Computed values

A two-dimensional (2D) nanosheet of 1T'-molybdenum ditelluride (layer count 3) was studied in PBE+D3(BJ), where its WF equals 4.43 eV. Experiment gives MoTe2 (1T' (monoclinic), P21/m) a work function of 4.5 eV (film, UPS). Within PBE+D4, a two-dimensional (2D) nanosheet of Hg2PBr (space group R3m, no. 160) (1L) is found to have an average DOS within approximately ±0.2 eV of the Fermi level of 0.083 states/eV per atom. Within SCAN, H(C) in Si4GeC3 (space group P-43m, no. 215) (1 out of 12) is found to have an average DOS within approximately ±0.4 eV of the Fermi level of 0.061 states/eV per atom. Within LDA, Cd3Hg3S3Te2Se (space group P31m, no. 157) (remark: doubtful: it includes the strain energy of another functional's geometry) is found to have an alloy formation enthalpy from the P3m1 parent compounds CdHgSSe and CdHgSTe of -1.733 meV atom⁻¹. Within r²SCAN, In(Sn) in A15 triniobium tin (1 out of 8) is found to have a ΔE_sub of 0.77 eV. Within HSE06, the (100) surface plane of yttrium tantalate (space group I-4m2, no. 119) (8.0 Å thin film) is found to have a computed band-gap energy of 5.03 eV. As measured, YTaO4 (P2/c) has an optical gap of 5.1 eV (at an unstated temperature, from absorption and luminescence, on a powder). The (010) surface plane of ordered CuIn0.5Al0.5O2 (space group C2/m, no. 12) (4.6 Å thin film) was studied in SevenNet-0 (machine-learned potential), where its surface energy per unit area equals 0.83 J/m^2. Within SevenNet-l3i5 (machine-learned potential), IrCoSi2 (space group P21, no. 4) is found to have a B0 of 234 GPa.